Calculated properties

Ta₅N₆ [#193] | PBE | lattice parameter a 5.218 Å | c 10.45 Å | D_calc 13.33 g/cm^3 | mean nearest-neighbour (NN) spacing 2.155 Å | shortest Ta–X distance (X in the first shell) 2.142 Å | longest Ta bond length in the first coordination shell 2.206 Å; vs expt.: a = 5.16, c = 10.27 Å (hexagonal, X-ray and neutron diffraction)
Rb₂NiTe₂ [#71], under +4.5% shear between [100] and [010] | LDA | E(ε) − E(0) 3.981 meV/atom | tangential stress 0.897 GPa
YAl2N3 [Cmc21], -1% uniaxial strain along [010] | PBEsol | average volume per atom 12.3 Å^3/atom
ordered Al₀.₂₅Ga₀.₇₅N [#215] | WC | harmonic mean of the directional hole effective masses 0.455 mₑ
MgSnS₂, freestanding sheet, +4% uniaxial strain along the shortest lattice vector, other dimensions fixed | GLLB-SC | harmonic mean of the directional hole effective masses 1.423 mₑ
Ga₃SbS₄ [#139], (001) plane strained biaxially by -4.5% | r²SCAN | lattice parameter a 5.185 Å | c 11.15 Å | D_calc 5.085 g/cm^3 | mean nearest-neighbour (NN) spacing 2.578 Å | shortest S–X distance (X in the first shell) 2.547 Å | longest S bond length in the first coordination shell 3.030 Å
NbWS3Se [P3m1], -1% uniaxial strain along [11-20] | GFN1-xTB (tight binding) | N(E) within ~0.2 eV of EF 0.763 states/eV per atom | E(ε) − E(0) 0.724 meV/atom | uniaxial stress (+ tensile, − compressive) -1.476 GPa
1T-NbTe₂ [#164] | optB88-vdW | minimum optical phonon frequency ω_min at the Γ point (imaginary modes negative) 102.6 cm-1
hcp Al, hexagonal close-packed starting structure | EAM (force field) | c44 24.95 GPa | ΔE relative to P63/mmc 6.08 meV/atom | νH 0.330 | polycrystalline longitudinal elastic wave velocity vl 6.831 km/s | transverse acoustic velocity vT in polycrystalline form 3.440 km/s | Debye temperature from elastic constants 448.6 K; vs expt.: Al (Fm-3m): Poisson's ratio 0.35 (refined aluminium), longitudinal speed of sound 6.36 km/s (298 K), Debye temperature 420 K (approximate value); Al (phase not stated): transverse speed of sound 3.13 km/s (isotropic average)
FeGa₂P₃O₁₂ [#5] | r²SCAN | maximum local spin moment 4.120 μ_B
SiGeN₂O [#4], (100) plane strained biaxially by +2% | PBE | calculated bandgap 3.53 eV
ordered Mg₀.₇₅Cd₀.₂₅O [#221], (001) plane strained biaxially by -1% | PBEsol | static dielectric constant κ 18.0
PbAl₂TiO₆ [#121] | SevenNet-l3i5 (machine-learned potential) | formation energy -2.36 eV per atom
ordered TaAs₀.₅P₀.₅ [#44], +1% biaxial (001) strain at constant perpendicular cell length | PBE | N(E) within ~0.2 eV of EF 0.145 states/eV per atom | E(ε) − E(0) 4.746 meV/atom | mean in-plane stress σ∥ (positive = tensile) 4.530 GPa
MnRuCo₂Pt₂Ni₂ [#123] | PBE | lattice parameter a 3.780 Å | c 14.42 Å | D_calc 12.60 g/cm^3 | mean nearest-neighbour (NN) spacing 2.543 Å | shortest Ru–X distance (X in the first shell) 2.458 Å | longest Ru bond length in the first coordination shell 2.765 Å
SnHfNb₂S₈ [#156] | PBE+D3(BJ) | N(E) within ~0.4 eV of EF 0.331 states/eV per atom
NbCu [#166] | PBE | average volume per atom 15.5 Å^3/atom
L12 Pd3Fe [Pm-3m] | PBEsol | magnetic moment per atom 1.08 μB per atom; vs expt.: saturation moment per atom 1.1 μB (magnetic induction)
Al₃NPAs [#44] | PBEsol | minimum optical phonon frequency ω_min at the Γ point (imaginary modes negative) 95.87 cm-1
HfPtS₂Te₂, freestanding sheet, +2% in-plane uniaxial strain perpendicular to the shortest lattice vector | optB86b-vdW (remark: doubtful) | E_vac − EF 4.64 eV
WSi₃O₈ [#5], +2% uniaxial strain parallel to [001] | PBEsol | lattice parameter a 7.888 Å | unit cell dimension b 6.207 Å | c 8.143 Å | D_calc 3.300 g/cm^3 | mean nearest-neighbour (NN) spacing 1.645 Å | shortest W–X distance (X in the first shell) 1.870 Å
SiO₂ [#1] | non-SCC DFTB (tight binding) | average volume per atom 16.2 Å^3/atom; vs expt.: volume 14.74 Å³/atom (diffraction)
HfMoSe₄ [#164], (0001) plane strained biaxially by +1.5% | PBE+D3(BJ) | N(E) within ~0.4 eV of EF 0.186 states/eV per atom | E(ε) − E(0) 5.334 meV/atom | mean in-plane stress σ∥ (positive = tensile) 2.670 GPa
ZnSnP2 [Fdd2], I-4 order | LDA | lattice parameter a 7.891 Å | unit cell dimension b 7.892 Å | c 11.19 Å | D_calc 4.688 g/cm^3 | mean nearest-neighbour (NN) spacing 2.380 Å; vs expt.: ZnSnP2 (chalcopyrite, I-42d): density 4.527 g/cm³ (X-ray)
Hf2SnSiO8 [I-4m2], +3% biaxial strain in the (001) plane | LDA | lattice parameter a 6.830 Å | c 6.210 Å | D_calc 7.242 g/cm^3 | mean nearest-neighbour (NN) spacing 1.842 Å | shortest Hf–X distance (X in the first shell) 2.091 Å | longest Hf bond length in the first coordination shell 2.234 Å
NbAlN2 [P-3m1], +2.4% biaxial strain in the (0001) plane | MACE-MPA-0 (machine-learned potential) | minimum optical phonon frequency ω_min at the Γ point (imaginary modes negative) 134.6 cm-1
NaLiNb₂O₆ [#146], at p = 6 GPa | PBE | harmonic mean of the directional hole effective masses 2.474 mₑ
VRuNiSi [I-4m2], at 16 GPa | rev-vdW-DF2 | magnetic moment per atom 0.29 μB per atom
V₂AlO₄ [#141], (001) plane strained biaxially by -1.5% | PBE | maximum local spin moment 1.616 μ_B | E(ε) − E(0) 5.128 meV/atom | mean in-plane stress σ∥ (positive = tensile) -5.510 GPa
elpasolite Cs₂LiYCl₆ | WC | electron band mass 1.20 mₑ
RbLaNiO3 [Imm2], at 2 GPa | PBEsol | average volume per atom 14.4 Å^3/atom
VO₂(R) | PET-OMat-S (machine-learned potential) (remark: doubtful: it relaxed to a cell whose proportions differ from the given one's by over 8%) | minimum optical phonon frequency ω_min at the Γ point (imaginary modes negative) 174.9 cm-1